PdAu3Sn6 (space group P21/c) / DFT-PBEsol / lattice constant a 7.210 Å / lattice constant b 6.489 Å / lattice constant c 11.85 Å / density 10.40 g/cm³ / mean distance to the nearest neighbour 2.716 Å / β of the conventional cell 125.7 °
Mn$_{4}$C (space group Pm$\bar{3}$m) / DFT (r2SCAN) / lattice constant a 3.937 Å [measured: a = 3.873 Å (X-ray powder diffraction)]
Ba$_{3}$CaMg$_{4}$ (space group P4/mmm), substitutional indium impurity at the magnesium site (9-fold site), site fraction 1/16 / DFT (r2SCAN) / lattice constant a 4.244 Å / lattice constant c 17.23 Å / mean distance from the doped site to its 9 nearest neighbours 3.538 Å / change in volume per atom -0.776 %
In$_{7}$NP$_{6}$ (space group Imm2) / DFT (r2SCAN) / lattice constant a 4.084 Å / lattice constant b 28.74 Å / lattice constant c 5.739 Å
Zr$_{2}$V$_{3}$Cr (space group R$\bar{3}$m), substitutional tantalum impurity at the vanadium site, site fraction 1/12 / DFT (r2SCAN) / lattice constant a 5.359 Å / lattice constant c 11.82 Å / mean distance from the doped site to its 12 nearest neighbours 2.857 Å / change in volume per atom 1.462 %
Ga$_{2}$TeS (space group P2/m) / HSE06+D3 / lattice constant a 6.595 Å / lattice constant b 3.861 Å / lattice constant c 8.455 Å / density 4.665 g/cm³ / mean distance to the nearest neighbour 2.421 Å / β of the conventional cell 98.44 °
tetragonal indium(III) sulfide, substitutional arsenic impurity at the sulfur site (site 1 of 3), site fraction 1/24 / DFT (r2SCAN) / lattice constant a 7.682 Å / lattice constant c 32.87 Å / mean distance from the doped site to its 4 nearest neighbours 2.683 Å / change in volume per atom 0.809 %
CoNi$_{2}$Sn$_{4}$ (space group R$\bar{3}$m), substitutional aluminum impurity at the nickel site, 12.5% Al-doped / DFT (r2SCAN) / lattice constant a 4.116 Å / lattice constant c 26.53 Å / mean distance from the doped site to its 8 nearest neighbours 2.772 Å / change in volume per atom 2.176 %
Ti$_{2}$SiAs$_{3}$ (space group P$\bar{4}$m2), substitutional hafnium impurity at the titanium site, site fraction 1/8 / DFT (r2SCAN) / lattice constant a 3.537 Å / lattice constant c 7.865 Å / mean distance from the doped site to its 9 nearest neighbours 2.756 Å / change in volume per atom 1.626 %
Sc5CO5 (space group C2/m) / DFT (r2SCAN) / lattice constant a 10.04 Å / lattice constant b 4.388 Å / lattice constant c 6.289 Å
CoSb2-type iridium pernitride, substitutional chlorine impurity at the nitrogen site (site 2 of 2), site fraction 1/32 / DFT (r2SCAN) / lattice constant a 4.887 Å / lattice constant b 4.918 Å / lattice constant c 4.918 Å / mean distance from the doped site to its nearest neighbour 1.956 Å / change in volume per atom 2.717 %
Rb$_{3}$AuBr$_{2}$ (space group I4/mmm) / DFT (r2SCAN) / lattice constant a 4.906 Å / lattice constant c 20.83 Å
Ir$_{4}$Si$_{5}$ (space group P2$_{1}$/m), substitutional tin impurity at the iridium site (next to 3 Ir and 7 Si), site fraction 1/16 / DFT (r2SCAN) / lattice constant a 5.890 Å / lattice constant b 3.721 Å / lattice constant c 12.34 Å / mean distance from the doped site to its 10 nearest neighbours 2.753 Å / change in volume per atom 2.113 %
SrInClBr$_{2}$ (space group P2$_{1}$/m) / hybrid DFT (HSE06) / lattice constant a 7.797 Å / lattice constant b 4.752 Å / lattice constant c 9.605 Å / density 3.712 g/cm³ / mean distance to the nearest neighbour 3.053 Å / β of the conventional cell 91.11 °
Ba$_{4}$Ag$_{2}$N (space group P2$_{1}$/m) / DFT (r2SCAN) / lattice constant a 7.878 Å / lattice constant b 7.909 Å / lattice constant c 9.438 Å / density 4.612 g/cm³ / mean distance to the nearest neighbour 2.754 Å / β of the conventional cell 107.4 °
TiCu$_{2}$Al (space group P4mm) / DFT (r2SCAN) / lattice constant a 3.064 Å / lattice constant c 17.41 Å
MnTiVSe$_{4}$ (space group P1) / hybrid DFT (HSE06) / lattice constant a 3.649 Å / lattice constant b 6.378 Å / lattice constant c 7.132 Å
SbTe (space group P$\bar{3}$m1), substitutional cadmium impurity at the antimony site (site 1 of 3), site fraction 1/18 / rev-vdW-DF2 / lattice constant a 4.318 Å / lattice constant c 23.75 Å / mean distance from the doped site to its 6 nearest neighbours 3.072 Å / change in volume per atom -0.705 %
InGa$_{4}$Al$_{3}$P$_{8}$ (space group Pm), substitutional germanium impurity at the gallium site (site 3 of 3), site fraction 1/8 / DFT (r2SCAN) / lattice constant a 6.762 Å / lattice constant b 7.821 Å / lattice constant c 6.750 Å / mean distance from the doped site to its 4 nearest neighbours 2.414 Å / change in volume per atom 0.473 %
Cu$_{2}$HgSnSe$_{2}$Te$_{2}$ (space group Fmm2) / DFT (r2SCAN) / lattice constant a 8.584 Å / lattice constant b 8.607 Å / lattice constant c 11.90 Å / density 6.494 g/cm³ / mean distance to the nearest neighbour 2.534 Å / mean distance from Hg to its 4 nearest neighbours 2.775 Å
SrAgCu$_{2}$Sb$_{2}$ (space group P$\bar{3}$m1), substitutional hafnium impurity at the strontium site, site fraction 1/4 / DFT (r2SCAN) / lattice constant a 4.408 Å / lattice constant c 7.562 Å / mean distance from the doped site to its 6 nearest neighbours 3.061 Å / change in volume per atom -4.343 %
MnCoGe (space group P6$_{3}$/mmc) / DFT-PBEsol / lattice constant a 4.021 Å / lattice constant c 5.021 Å [measured: a = 4.067, c = 5.284 Å (neutron diffraction)]
Ni2InBi (space group P-6m2) / DFT (r2SCAN) / lattice constant a 5.358 Å / lattice constant c 8.668 Å
YSc3In3N7 (space group Cm) / DFT (r2SCAN) / lattice constant a 14.35 Å / lattice constant b 3.290 Å / lattice constant c 7.953 Å